Q: What does GFN1-xTB (tight binding) give for Mo2 S3 Se1 (P3m1, #156) (uniaxial strain ε = +0.5% along [11-20]) (remark: doubtful: it relaxed to a cell whose proportions differ from the given one's by over 8%)?
A: The theoretical band gap E_g is 0.73 eV.
In experiments on Mo2 S3 Se1 (alloy, P63/mmc), the optical gap is 1.79 eV (1 layer, photoluminescence).